Simulation summary

compound	space group	system	functional	remark	result	experiment
Ga3AlPSb3	Cm	+1% biaxial strain in the (010) plane	r2SCAN meta-GGA	-	lowest optical phonon at the zone centre (negative if imaginary) 52.81 cm⁻¹	-
Zr₄Si₃Ge₅	Cm	-	r2SCAN+SOC	-	formation energy -0.63 eV/atom	-
ScZn2	P6/mmm	-	rSCAN	doubtful: it includes the strain energy of another functional's geometry	formation energy -0.42 eV/atom	-
Sr₅EuMg₂Ag₄	I4/mmm	-	r2SCAN meta-GGA	-	bulk modulus 27 GPa	-
BaSrPtGa	R3m	-	GGA-PBEsol	-	bulk modulus 20 GPa	-
Sc₃ZnC	P6₃/m	in the unit cell of Sc₃ZnO	WC	-	density of states within about 0.2 eV of the Fermi level 0.702 states/eV per atom	-
CuInGeS₄	I4̄	-	GGA-PBEsol	doubtful	mean electronic relative permittivity 7.889; mean lattice thermal conductivity at 300 K 7.156 W/(m K); lattice thermal conductivity across the c axis at 300 K 6.181 W/(m K); lattice thermal conductivity along the c axis at 300 K 9.104 W/(m K); mean lattice thermal conductivity at 300 K with a single isotope of each element 7.237 W/(m K); long-wavelength refractive index (mean over directions) 2.809	-
Li₅PS	P4/mmm	-	GGA-PBEsol	-	elastic constant C13 26.03 GPa; elastic constant C33 72.67 GPa; elastic constant C44 49.58 GPa; Poisson's ratio (Hill average) 0.157; longitudinal speed of sound in a polycrystal 7.534 km/s; transverse speed of sound in a polycrystal 4.807 km/s	-
delafossite silver aluminate	R3̄m	-	GGA-PBEsol	without LO-TO splitting	highest zone-center phonon frequency 693 cm-1	highest zone-centre phonon 711 cm⁻¹ (3-layer polytype, powder, Raman)
RbCsS	F4̄3m	-	DFT-LDA	without LO-TO splitting	highest zone-center phonon frequency 170 cm-1	-
CuIn₃Sb₂S₂	P4̄m2	-	SevenNet-l3i5 (machine-learned potential)	-	elastic constant C44 19.44 GPa; Poisson's ratio (Hill average) 0.366; longitudinal speed of sound in a polycrystal 3.647 km/s; transverse speed of sound in a polycrystal 1.677 km/s; elastic Debye temperature 184.2 K	-
Zr3Pt2LiZn3	P-62m	on the lattice of Zr3Pt2PdZn3	r2SCAN+SOC	-	density of states within about 0.2 eV of the Fermi level 0.528 states/eV per atom	-
Sr₂AuCu	Fm3̄m	-	HSE06 hybrid DFT	-	lowest optical phonon at the zone centre (negative if imaginary) 48.73 cm⁻¹	-
LiSrCuClF₅	P1	-	r2SCAN meta-GGA	-	mean distance from Cl to its 2 nearest neighbours 2.394 Å	-
In₃B₂P₄Sb	R3m	-	GGA-PBEsol	without LO-TO splitting	highest zone-center phonon frequency 719 cm-1	-
Sr2CuO4	I4/mmm	-	HSE06 hybrid DFT	-	lowest optical phonon at the zone centre (negative if imaginary) 121.5 cm⁻¹	-
KNbSe₃	R3̄	-	r2SCAN meta-GGA	-	density 4.192 g/cm³; mean distance to the nearest neighbour 2.664 Å; lattice constant a 6.940 Å; lattice constant c 21.02 Å; mean distance from the Se site to its 2 nearest neighbours 2.593 Å	-
WMo3N4	Pmm2	-	MACE-MPA-0 (machine-learned potential)	without LO-TO splitting	highest zone-center phonon frequency 631 cm-1	-
Au₆LiAg	Cmmm	uniaxial strain ∥ [010]: +0.75%	HSE06 hybrid DFT	-	calculated band gap 0.00 eV	-
NaAlAsH	P6₃mc	uniaxial strain ∥ [112̄0]: +1%	MS-B86bl	-	energy relative to the unstrained cell 0.562 meV/atom; uniaxial stress, positive in tension 0.919 GPa	-
ZrTaZn₄	F4̄3m	-	GGA-PBEsol	-	formation energy -0.19 eV/atom	-
TaCoRh	C2/m	-0.5% biaxial strain in the (001) plane	r2SCAN meta-GGA	-	lattice constant a 8.178 Å; lattice constant b 3.844 Å; lattice constant c 5.360 Å; density 13.88 g/cm³; mean distance to the nearest neighbour 2.566 Å; shortest distance from Rh to its first shell of neighbours 2.625 Å	-
TiNi₄	I4/m	-	MACE-MPA-0 (machine-learned potential)	-	lowest optical phonon at the zone centre (negative if imaginary) 149.6 cm⁻¹	-
dititanium nitride	P6₃/mmc	-	TM	-	density of states within about 0.2 eV of the Fermi level 1.084 states/eV per atom	-